Task: estimate the LDA result for trigonal ordered Hg0.5Mg0.5S (P3m1, No. 156).
Answer: bulk modulus 68 GPa

Q: What does MACE-MPA-0 (machine-learned potential) give for Cd3ZnSe4 (Cm)?
A: The bulk modulus is 43 GPa.

Task: estimate the PBEsol result for tetragonal NaLiAsPN4 (I-4, No. 82).
Answer: bulk modulus 111 GPa

Q: What does PET-OMat-S (machine-learned potential) give for orthorhombic CrNbN2 (Imma, No. 74)?
A: The bulk modulus is 262 GPa.

Q: What does r2SCAN+rVV10 give for cubic MnAg (Pm-3m, No. 221) (remark: not the ground state)?
A: The bulk modulus is 103 GPa.

Measurements on NbN (Fm-3m) find a bulk modulus of 348 GPa.
Q: What does PBE give for cubic NbN (Fm-3m, No. 225) (remark: doubtful)?
A: The bulk modulus is 309 GPa.

In the lab, Ni (fcc, Fm-3m) shows a bulk modulus of 176 GPa (commercial purity).
Task: estimate the PBEsol result for hexagonal close-packed Ni.
Answer: bulk modulus 227 GPa

Q: What does PBE give for monoclinic Ga2AlSbAs2 (Pm, No. 6)?
A: The bulk modulus is 55 GPa.

Q: What does PET-OMAD-S (machine-learned potential) give for tetragonal AlBAs2 (P-4m2, No. 115)?
A: The bulk modulus is 91 GPa.

Q: What does SevenNet-0+D3(BJ) (machine-learned potential) give for orthorhombic Si2As2O (Cmc21, No. 36) (remark: doubtful: it relaxed to a cell whose proportions differ from the given one's by over 8%)?
A: The bulk modulus is 30 GPa.

Q: What does GFN1-xTB (tight binding) give for cubic ordered Sn0.375Si0.625 (P-43m, No. 215)?
A: The bulk modulus is 73 GPa.

Q: What does PET-MAD-S 1.6 (machine-learned potential) give for hexagonal W2BSi (P-6m2, No. 187)?
A: The bulk modulus is 242 GPa.

Task: estimate the MACE-MPA-0 (machine-learned potential) result for tetragonal Sr2TaSnO6 (P4/mmm, No. 123).
Answer: bulk modulus 93 GPa

Task: estimate the r2SCAN+rVV10 result for cubic CdAg (Pm-3m, No. 221) (on the lattice of MgAg).
Answer: bulk modulus 118 GPa

Measurements on YAsO4 (I41/a) find a bulk modulus of 149 GPa (powder, 295 K, synchrotron XRD in a diamond-anvil cell).
Task: estimate the PET-OMAD-S (machine-learned potential) result for scheelite-type YAsO4.
Answer: bulk modulus 150 GPa

Task: estimate the PET-OMat-S (machine-learned potential) result for orthorhombic HfV3O8 (Cmmm, No. 65).
Answer: bulk modulus 221 GPa